Simulation summary

Cu$_{4}$TiTe$_{3}$S (Cm) by PBEsol => effective mass of electrons 0.72 m0
zinc-blende mercury(II) selenide, +2% biaxial strain in the (110) plane, other dimensions held by Stillinger-Weber (force field) (remark: without LO-TO splitting) => ω$_{max}$(Γ) 209 cm⁻¹; vs experiment: unstrained HgSe (F-43m): highest zone-centre phonon 133 cm⁻¹ (90 K, Raman scattering)